Simulation summary

crystal	symmetry	system	method	remark	calculated E_gap [eV]	expt.
rhombohedral Ir3Co4	R3m	+2% uniaxial strain along [1-100]	HSEsol	-	0.00	-
Sn2Ge3Se5	R-3m	-	r²SCAN	-	0.00	Sn0.40Ge0.60Se (Pnma): band gap = 1.05 eV (nanostructure, diffuse reflectance)
hexagonal RbKNaAs	P6_3mc	on the lattice of RbKNaSb	HSE06	-	0.39	-
orthorhombic Ni3Sb2	Ibam	+2% biaxial strain in the (001) plane	r²SCAN	-	0.00	-
hexagonal TaNb2MoS8	P-6m2	+4.5% uniaxial strain along [1-100], other dimensions held	r2SCAN+D3(BJ)	-	0.00	-
trigonal GeP4S7	P-3m1	-	r2SCAN+rVV10	-	0.35	-
orthorhombic PbZn2O3	Immm	-	r²SCAN	-	2.04	-
tetragonal CaCoNiSi2	P4_2/mmc	-	TASK	-	0.00	-
monoclinic YbPt5	Cm	+2% biaxial strain in the (001) plane	r²SCAN	4f levels left out	0.00	-
CrSi	P21/c	-	MGGAC	-	0.00	CrSi (P213): band gap = 0 eV (metallic, no gap)
monoclinic Ga3BN2Sb2	Pm	-	sX-LDA	-	0.00	-
orthorhombic Cd3Be2Se5	Imm2	-	HSE06	-	2.13	-
hexagonal NaScTe2	P6_3/mmc	-	LDA	-	0.37	NaScTe2 (R-3m): band gap = 1.2 eV (powder, optical absorption)
tetragonal V5RuGe2	P-4m2	-0.8% uniaxial strain along [100]	WC	-	0.00	-
cubic NbCo2Pb	Fm-3m	on the lattice of NbCo2Sn	HSE06	-	0.00	-
ZrMo2SnTe8	P2/m	at 4 GPa	HSE06	-	0.00	-